DFT-PBEsol run on tetragonal Ga₂Se₂Te [I4₁md], arsenic-on-selenium substitution (As_{Se}), 1-in-12 replacement finished: substitution energy = 1.5 eV
DFT-HSE06 run on monoclinic Mg₃SnSTeSe₂ [Cm] finished: onset of strong absorption (10 per μm) = 2.414 eV, reflectance at 589 nm = 31.46 %, refractive index at 589 nm = 3.555, extinction coefficient at 589 nm = 0.024, refractive index at 193 nm = 1.837, extinction coefficient at 193 nm = 2.009
DFT-r2SCAN run on tetragonal NiAlNO(100) surface [P4/nmm], 3.5 Å slab finished: calculated smallest direct gap = 0.471 eV
r2SCAN+D3(BJ)-ATM run on monoclinic Pd₇InSb₂As₂(100) surface [C2/m], 8.1 Å slab finished: surface energy = 1.2 J/m²
DFT-HSE06 run on monoclinic Sr₂Bi₂O₂Se₃(010) surface [C2/m], 8.1 Å slab finished: calculated band gap = 2.3 eV
HSE06+D3(BJ) run on orthorhombic copper(II) metasilicate (CuSiO₃) [Pmma] (remark: not the ground state; doubtful) finished: calculated widest gap near the Fermi level = 3.826 eV [experiment: CuSiO3 (dehydrated dioptase, R-3): band gap = 3.52 eV (powder, 300 K, UV-VIS reflectance)]
N12 run on tetragonal La₂Hf₂O₅Se₂(101) surface [I4/mmm], 8.0 Å slab (remark: doubtful: it includes the strain energy of another functional's geometry) finished: surface energy = 0.8 J/m²
DFT-PBEsol run on 24R-carborundum, lithium-on-silicon substitution (Li_{Si}) (site 4 of 8), doped with 3.12% lithium finished: net spin moment of the cell = 1 μB, largest spin moment on one atom = 0.144 μB